Computed values

Compound & Space group & Case & Functional & Remark & Result & measured \\
\hline
NaFeF3 (sodium iron trifluoride) & Cmcm & +0.5% biaxial strain in the (010) plane & PBE & - & largest on-site spin moment 3.564 μ_B & unstrained NaFeF3 (Pnma): ordered moment = 4.242 μB (for Fe, powder neutron diffraction) \\
Cd2ZnF6 & P-3m1 & - & LDA & - & enthalpy of formation -2.50 eV per atom & - \\
CdNi3O4 & Pm-3m & - & CHGNet 0.3.0 (machine-learned potential) & - & longitudinal wave speed cL in a polycrystal 6.197 km/s; transverse wave speed cT in a polycrystalline solid 2.786 km/s; Debye temperature from elastic constants 425.0 K & - \\
TaVMoC2 & R3m & +4.5% uniaxial strain along [1-100] & PBE & - & electronic DOS in a window of about ±0.2 eV centered on the Fermi energy 0.661 states/eV per atom; strain energy 23.06 meV atom⁻¹; uniaxial stress (+ tensile, − compressive) 14.13 GPa & - \\
Cu4InGa3O8 & P-3m1 & - & optB88-vdW & - & me* 0.49 mₑ & - \\
Al2AsSb & P3m1 & +2% uniaxial strain along [1-100] & LDA & without LO-TO splitting & highest phonon wavenumber at q = 0 (without LO–TO splitting) 363 cm^-1 & - \\
Ni15Al4Ge & P4/mmm & +0.75% shear strain between [110] and [001] & PBEsol & - & largest on-site spin moment 0.242 μ_B; strain energy 0.267 meV atom⁻¹; shear stress τ 1.037 GPa & - \\
In4TeSe2S & P3m1 & P3m1 order with 12% unlike pairs & PBE+D3(BJ) & - & computed bandgap energy 0.17 eV & - \\
Nb2WMo & P2/m & -2.4% biaxial strain in the (100) plane & LDA & - & distance from W to its farthest first-shell neighbor 2.840 Å; out-of-plane strain ε⊥ for the (100) orientation 3.363 % & - \\
TiWZn6 & P4/mmm & +3% biaxial strain in the (001) plane & r2SCAN & - & electronic DOS in a window of about ±0.2 eV centered on the Fermi energy 0.361 states/eV per atom & - \\
NbCo2 & Fd-3m & - & PBEsol & - & mass density 9.581 g/cm^3; mean NN distance 2.481 Å; lattice parameter a 6.636 Å; ⟨dNN⟩ (Nb site, 16-fold coordination) 2.782 Å & a = 6.774 Å (diffraction) \\
Re2Se3S & - & 2D sheet & MS2 & - & electronic DOS in a window of about ±0.2 eV centered on the Fermi energy 0.258 states/eV per atom & - \\